formula; space group; case; method; remark; result; experiment
RuCo2Ni; #187; -; PET-OMat-S (machine-learned potential); -; "single-crystal elastic constant C44 89.34 GPa; Hill-averaged Poisson ratio 0.280; aggregate compressional wave velocity VP 5.804 km s⁻¹; transverse acoustic velocity vT in polycrystalline form 3.208 km s⁻¹; Debye temperature from elastic wave velocities 468.0 K"; -
Co3Pd; #166; -; EAM (force field); -; lowest q = 0 optical phonon frequency ν_opt (minus sign if imaginary) 77.21 cm^-1; -
Sc3B5N8; #25; -; vdW-DF-cx; doubtful: it includes the strain energy of another functional's geometry; formation enthalpy -1.04 eV/atom; -
NbW2Mo; P2/m; -; PBEsol; -; "cell parameter a 2.749 Å; lattice parameter b 4.503 Å; lattice constant c 5.248 Å; theoretical density 14.46 g/cc; average nearest-neighbor distance 2.734 Å"; -
In2O3; #12; -; MACE-MPA-0 (machine-learned potential); -; formation enthalpy -1.67 eV/atom; In2O3 (Ia-3): formation enthalpy = -930.9 kJ/mol (298 K)
hexagonal close-packed Pt; -; -; PBE; -; "DOS near EF (about ±0.2 eV) 1.942 states/eV per atom; Fermi velocity averaged over the Fermi surface 3.635 10⁵ m/s"; -
Mg2AsI; #160; biaxially strained by -3% in the (0001) plane; PBEsol; -; out-of-plane strain normal to (0001) 2.149 %; -
Ni3Cu3Sn2; #160; at a pressure of 4.5 GPa; r²SCAN; -; "cell parameter a 4.173 Å; lattice constant c 20.54 Å; theoretical density 9.715 g/cc; average nearest-neighbor distance 2.534 Å; distance from copper to the closest atom in its first coordination shell 2.520 Å; longest Cu–X distance (X = first-shell neighbor) 2.980 Å"; -
ScAl3O6; P-3m1; -; rigid-ion Morse (force field); -; average volume per atom 9.5 Å³ per atom; -
SrCoOTe; #63; -; r²SCAN; -; magnetic moment per atom 0.18 μB/atom; -
NaMgAs; P4/nmm; -1.2% biaxial strain in the (001) plane; PBE; -; "cell parameter a 4.366 Å; lattice constant c 7.226 Å; theoretical density 2.946 g/cc; average nearest-neighbor distance 2.798 Å; distance from magnesium to the closest atom in its first coordination shell 2.696 Å; longest Mg–X distance (X = first-shell neighbor) 2.696 Å"; unstrained NaMgAs (P4/nmm): a = 4.417, c = 7.13 Å (diffraction)
SiGe; R-3m; +1% uniaxial strain along [11-20]; PET-OMat-S (machine-learned potential); without LO-TO splitting; highest-frequency Γ mode without LO–TO splitting 458 cm^-1; Si0.5Ge0.5 (diamond-type random alloy, Fd-3m): highest zone-centre phonon = 490 cm⁻¹ (film, 300 K, Raman scattering)
ordered Al0.75In0.25Sb; #221; -; LDA; -; DOS near EF (about ±0.2 eV) 0.574 states/eV per atom; -
ZrSnTe4; -; freestanding sheet, uniaxially strained by +1.6% along a shortest lattice vector; LDA; -; in-plane lateral strain -0.395 %; -
Sr2TiSnO6; #123; -; LDA; -; formation enthalpy -3.06 eV/atom; -
Zr4GeAlC2; P-6m2; -; SevenNet-0 (machine-learned potential); -; compression modulus 121 GPa; -
WTaSiN; Pmm2; -; SevenNet-0 (machine-learned potential); doubtful: it relaxed to a cell whose proportions differ from the given one's by over 8%; average volume per atom 13.7 Å³ per atom; -
La2RuScO6; #123; -; PBE; -; "DOS near EF (about ±0.2 eV) 0.330 states/eV per atom; DOS spin polarization near EF -23.77 %"; -
L12 TaIr3; #221; biaxially strained by +2.25% in the (001) plane; r²SCAN; -; "DOS near EF (about ±0.2 eV) 0.340 states/eV per atom; Fermi velocity averaged over the Fermi surface 6.288 10⁵ m/s; energy relative to the unstrained structure 26.80 meV atom⁻¹; mean in-plane stress (negative in compression) 12.40 GPa"; -
In6Ga6TeS2Se9; P31m; +1.2% biaxial strain in the (0001) plane; GLLB-SC; -; calculated energy gap 0.89 eV; -
rock salt TiN; -; uniaxial [110] strain of +0.75%; GFN1-xTB (tight binding); -; "energy relative to the unstrained structure 0.479 meV atom⁻¹; stress along the uniaxial loading direction (positive for tension) 1.974 GPa"; -
Li2NbSbO6; #146; in the Li2NbBiO6 lattice; PW91; -; calculated Eg^dir 2.699 eV; -
Cu2V2O7; C2/m; -; PBE; -; magnetic moment per atom 0.00 μB/atom; -
Al4B2N3P3; #156; -; rev-vdW-DF2; -; "cell parameter a 3.020 Å; lattice constant c 18.85 Å; theoretical density 2.950 g/cc; average nearest-neighbor distance 1.963 Å"; -